Simulation summary

We ran DFT (LDA) on the InZrCN(110) surface (P4/mmm) (film thickness 7.0 Å) and found that its vacuum work function is 4.1 eV.
When RuSi2 (Fm-3m) is calculated with MACE-MPA-0 (machine-learned potential), the volume is 15 Å3/atom.
We ran HSE06@PBE on the (11-20) surface of ilmenite-type MgGeO3 (R-3) (9.9 Å film) and found that its EA is 3.9 eV.
We ran DFT-PBE on the copper disulfide(100) surface (Pnnm) (film thickness 9.4 Å) and found that its electronic DOS in a window of about ±0.2 eV centered on the Fermi energy is 0.546 states/eV per atom.
We ran DFT-PBE on the Heusler Co2MnSi(110) surface (Fm-3m) (film thickness 7.9 Å) and found that its net magnetization is 1.1 Bohr magnetons per atom.
We ran DFT-PBEsol on the TiPdSi2(010) surface (P21/m) (film thickness 7.0 Å) and found that its mean nearest-neighbour distance is 2.414 Å, its vertical distance between the film's topmost and bottommost nuclei is 5.650 Å and its shortest interatomic contact is 2.314 Å.
When AgCuNiAl (F-43m) is calculated with DFT-PBE, the a is 6.015 Å.
We ran DFT (LDA) on the MgCd3Te4(11-20) surface (R3m) (film thickness 4.6 Å) and found that its valence band maximum below the vacuum level is 5.6 eV.
When Sc4ZrTi2O12 (R-3) is calculated with DFT (r2SCAN) (remark: doubtful: it includes the strain energy of another functional's geometry), the excess enthalpy over a mechanical mixture of R-3 Sc4Ti3O12 and R-3 Sc4Zr3O12 is -4.613 meV/atom.
We ran DFT-PBE on BaCdPbO4 (I4mm) and found that its volume is 17 Å3/atom.
When the LiCa2Mg(110) surface (Fm-3m) (film thickness 11.2 Å) is calculated with DFT-PBE (remark: doubtful), the electronic DOS in a window of about ±0.2 eV centered on the Fermi energy is 0.974 states/eV per atom.
We ran rSCAN on TaSiC2 (P63mc) and found that its electronic DOS in a window of about ±0.4 eV centered on the Fermi energy is 0.334 states/eV per atom.
When Ge2Hf3SiN8 (Pm) is calculated with DFT-PBEsol (remark: doubtful), the enthalpy of formation is -1.0 eV/atom.
We ran PBE0@PBE on the (010) surface of GeSi2N4 (P21/m) (5.9 Å film) and found that its calculated lowest direct bandgap is 3.719 eV.
As measured, Mg3Sn (Pm-3m) has a = 4.53 Å (nanostructure, aberration-corrected STEM). We ran DFT (r2SCAN) on L12 Mg3Sn and found that its a is 4.447 Å.
We ran PET-OMAD-S (machine-learned potential) on NbMoN2 (P-6m2) and found that its volume is 10 Å3/atom.
When FeCu5PtNi (Amm2) is calculated with DFT-PBEsol, the net magnetization is 0.4 Bohr magnetons per atom.
We ran DFT-PBEsol on the InAl2PAs2(100) surface (I-4m2) (film thickness 8.1 Å) and found that its EA is 4.3 eV.
When a nitrogen substitutional on oxygen (site 2 of 6) in titanium orthosilicate (P2) (sublattice concentration 1/24) is calculated with DFT (LDA), the total spin magnetic moment of the cell is 1 μ_B and the max. atomic spin moment m_s is 0.859 μ_B.
Experimentally, bulk SnS2 (P-3m1) has a smallest direct gap of 2.88 eV (optical measurement). We ran PBE0@PBE on an atomically thin sheet of 1T-tin disulfide (2L) and found that its calculated lowest direct bandgap is 3.246 eV.
We ran MACE-MPA-0 (machine-learned potential) on the SrMn2P2(11-20) surface (P-3m1) (film thickness 7.5 Å) and found that its surface energy σ is 1.0 J/m².
We ran DFT-PBEsol on the NbRu2Al(110) surface (Fm-3m) (film thickness 6.6 Å) and found that its electronic DOS in a window of about ±0.2 eV centered on the Fermi energy is 0.811 states/eV per atom.
We ran rev-vdW-DF2 on a neutral Mo vacancy (site 1 of 2) in TiMo3S8 (P-6m2) (36-atom cell) and found that its electronic DOS in a window of about ±0.4 eV centered on the Fermi energy is 0.369 states/eV per atom.
We ran AM05 on the InAl3(0001) surface (P63/mmc) (film thickness 12.8 Å) and found that its electronic DOS in a window of about ±0.2 eV centered on the Fermi energy is 0.458 states/eV per atom.